orthorhombic Fe₂CoPt₃Ni₂ [Cmmm, No. 65]; SevenNet-0 (machine-learned potential); formation energy -0.1 eV per atom
hexagonal lithium scandium oxide [P6₃/mmc, No. 194]; vdW-DF-C09; formation energy -3.1 eV per atom
WFe2Al [Fm-3m]; MACE-MPA-0 (machine-learned potential) (remark: not the ground state); formation energy -0.2 eV per atom
cubic dibarium silicide [Fm3̄m, No. 225]; PBE; formation energy -0.3 eV per atom; vs experiment: Ba2Si (Pnma): formation enthalpy -107 kJ/mol (powder, Knudsen effusion vapour pressures)
trigonal Hf₂TiO₆ [P3̄m1, No. 164]; PBE (remark: doubtful: it includes the strain energy of another functional's geometry); formation energy -3.2 eV per atom
NaBa3N [P63/mmc]; PBEsol; formation energy -0.4 eV per atom
CuAl3 [P4/mmm]; WC; formation energy -0.1 eV per atom
Ba2YTaO6 [P4/mmm]; MACE-MPA-0+D3(BJ) (machine-learned potential); formation energy -3.3 eV per atom
tetragonal Cu₂AlN₂I [I4̄m2, No. 119]; BLYP; formation energy -0.1 eV per atom
pyrite-type PtSb2 [Pa-3]; PET-OMAD-S (machine-learned potential); formation energy -0.5 eV per atom; vs experiment: formation enthalpy -161 kJ/mol (at 298 K, by direct synthesis calorimetry)
orthorhombic LiFe₅F₁₂ [Cmmm, No. 65]; PBE+U; formation energy -2.7 eV per atom
tetragonal MnTi₂C₂ [P4/mbm, No. 127]; PBE; formation energy -0.5 eV per atom
hexagonal TaNb₅P₆ [P6̄, No. 174]; MACE-MPA-0 (machine-learned potential); formation energy -0.4 eV per atom
B2 YZn [Pm3̄m, No. 221]; PBEsol; formation energy -0.4 eV per atom; vs experiment: formation enthalpy -89.7 kJ/mol (give or take 0.023, extrapolated from higher temperatures, at 298 K, from the vapour pressure of zinc)
alpha-quartz silicon(IV) oxide; PBE (remark: doubtful: it includes the strain energy of another functional's geometry); formation energy -2.8 eV per atom; vs experiment: formation enthalpy -910.6 kJ/mol (298.15 K, CODATA key value)
trigonal Nb₄RuAlC₂ [P3̄m1, No. 164]; PET-OMAD-S (machine-learned potential); formation energy -0.5 eV per atom
TaWS4 [P2/m]; rev-vdW-DF2; formation energy -1.0 eV per atom
orthorhombic Zn₂V₃CoO₈ [Cmc2₁, No. 36]; PBE+U; formation energy -2.1 eV per atom
tetragonal Sn₂Mg₃As₂O₂ [I4/mmm, No. 139]; PBEsol; formation energy -0.9 eV per atom
inverse trirutile iron(III) tellurate, spins ferromagnetic; r2SCAN+rVV10 (remark: doubtful: it includes the strain energy of another functional's geometry); formation energy -1.3 eV per atom
SnSiO4 [Imm2]; TPSS; formation energy -2.1 eV per atom
tetragonal TlAg₂PS₄ [I4̄2m, No. 121]; PBEsol; formation energy -0.3 eV per atom
TaSe2 [P63/mmc]; PBE+D3(BJ); formation energy -0.8 eV per atom
rhombohedral Li₂TiWO₆ [R3, No. 146]; PBEsol (remark: doubtful: it includes the strain energy of another functional's geometry); formation energy -2.5 eV per atom
monoclinic GaAl₂BN₄ [Pm, No. 6]; PET-OMAD-S (machine-learned potential); formation energy -1.0 eV per atom
trigonal InGa₅As₃Bi₃ [P3m1, No. 156]; LDA; formation energy 0.0 eV per atom
tetragonal BaPbSn₂O₆ [I4mm, No. 107]; MS2 (remark: doubtful: it includes the strain energy of another functional's geometry); formation energy -2.0 eV per atom
tetragonal Ge₃STe₂ [I4/mmm, No. 139]; LDA; formation energy -0.1 eV per atom
trigonal Pb₆C₅Ge [P3m1, No. 156]; SevenNet-0 (machine-learned potential); formation energy 1.4 eV per atom
FeCoB2 [P21/m]; PW91 (remark: doubtful: it includes the strain energy of another functional's geometry); formation energy -0.4 eV per atom
β-Ge3N4 [P63/m], started as P63/m; LDA; formation energy -0.4 eV per atom; vs experiment: Ge3N4 (phase not stated): formation enthalpy -15.7 kcal/mol, or -0.0973 eV/atom (298 K)
orthorhombic YBi₂ [Cmce, No. 64]; PET-MAD-S 1.6 (machine-learned potential); formation energy -0.7 eV per atom